[SevenNet-l3i5 (machine-learned potential)] hafnium(IV) silicate (space group P-4m2): lowest optical phonon at the zone centre (negative if imaginary) = -106.0 cm⁻¹
[PBEsol] gallium(III) antimonide: volume = 28.5 Å³ per atom
[HSE06@PBE] carborundum (space group P6_3/mmc): computed smallest direct gap = 2.523 eV; vs experimental value: SiC (3C, F-43m): smallest direct gap = 6.0 eV (298 K)
[LDA] FeNiB2 (space group Amm2), uniaxial strain ε = +1.2% along [010]: volume = 7.6 Å³ per atom
[PBE] ZrFeH2 (space group Cmmm): density of states within about 0.2 eV of the Fermi level = 0.605 states/eV per atom, spin polarisation near the Fermi level = -14.43 %, largest spin moment on one atom = 0.635 μB
[PBE] monoclinic rubidium dihydrogen orthophosphate (space group P2_1/c): volume = 14.2 Å³ per atom; vs experimental value: volume = 13.69 Å³/atom (diffraction)
[PBE] PtCoSi (space group F-43m): density of states within about 0.2 eV of the Fermi level = 0.520 states/eV per atom, mean Fermi velocity = 5.573 10⁵ m/s, shear modulus (Hill average) = 72.95 GPa, Young's modulus (Hill average) = 195.2 GPa, elastic constant C11 = 344.8 GPa, elastic constant C12 = 128.6 GPa
[GFN1-xTB (tight binding)] TiW2MoS8 (space group P3m1), +3% strain along [11-20], no Poisson relaxation: density of states within about 0.4 eV of the Fermi level = 0.260 states/eV per atom, energy relative to the unstrained cell = 7.698 meV/atom, uniaxial stress, positive in tension = 4.598 GPa
[PBEsol] Ba3Zr3In2C2 (space group P-4m2): formation energy = 0.07 eV per atom
[PBEsol] 2H delafossite copper(I) gallium oxide, +2% (0001) biaxial strain: computed band gap = 0.86 eV; vs experimental value: CuGaO2 (Pna21): optical gap = 1.47 eV (at an unstated temperature, by diffuse reflectance, on a powder)
[WC] Sc3InAlN5 (space group C2/c) (remark: doubtful: it includes the strain energy of another functional's geometry): formation energy = -1.40 eV per atom
[LAK] IrPtSi2 (space group Pmn21): density of states at the Fermi level = 0.120 states/eV per atom
[rev-vdW-DF2] MgGeSn4O6 (space group P4mm): lattice constant a = 3.843 Å, lattice constant c = 13.75 Å, density = 5.461 g/cm³, mean distance to the nearest neighbour = 2.149 Å, shortest distance from O to its first shell of neighbours = 1.977 Å, longest distance from O to its first shell of neighbours = 2.260 Å
[MACE-MPA-0 (machine-learned potential)] Sn6Ge3Si (space group R3m): shear modulus (Hill average) = 15.73 GPa, Young's modulus (Hill average) = 42.54 GPa, elastic constant C11 = 68.29 GPa, elastic constant C12 = 36.41 GPa, elastic constant C13 = 34.78 GPa, elastic constant C33 = 84.67 GPa
[PBEsol] Gd3YNi4Sb4 (space group P-43m), P = 12 GPa: lattice constant a = 6.098 Å, density = 9.390 g/cm³, mean distance to the nearest neighbour = 2.641 Å, mean distance from the Gd site to its 4 nearest neighbours = 2.641 Å
[PBEsol] SbAlPAs (space group P3m1): density = 3.955 g/cm³, mean distance to the nearest neighbour = 2.485 Å, lattice constant a = 3.878 Å, lattice constant c = 8.209 Å, mean distance from the Sb site to its 4 nearest neighbours = 2.891 Å
[PBE+D3(BJ)] 2H β-gallium monoselenide: volume = 24.5 Å³ per atom; vs experimental value: volume = 24.13 Å³/atom (diffraction)
[r2SCAN] ordered Ga0.5Al0.5P (space group P-4m2), P = 1.5 GPa (remark: without LO-TO splitting): highest zone-center phonon = 448 cm⁻¹
[PBE] Sn2CTe6 (space group C222): computed band gap = 0.00 eV
[RPBE] ScVC2 (space group R-3m), +2.4% (10-10) biaxial strain: computed band gap = 0.00 eV
[r2SCAN+rVV10] Y3Sc4N7 (space group Cm), -2% biaxial strain in the (001) plane: computed band gap = 0.31 eV
[PBEsol] GeSi5C5Sn (space group R3), -2% (0001) biaxial strain: hole mass (harmonic mean over directions) = 0.609 m_e, energy relative to the unstrained cell = 14.88 meV/atom, mean in-plane stress, positive in tension = -9.626 GPa
[PET-MAD-S 1.6 (machine-learned potential)] HfNb3N4 (space group Pmm2), -1.5% (010) biaxial strain: volume = 10.6 Å³ per atom
[PBE] quartz (silicon(IV) oxide) (space group P3_221), P = 3 GPa: electron effective mass = 0.49 electron masses; vs experimental value: SiO2 (amorphous): electron mass = 0.5 m_e (film, tunnelling effective mass, thermally grown thin oxide, Fowler-Nordheim tunnelling)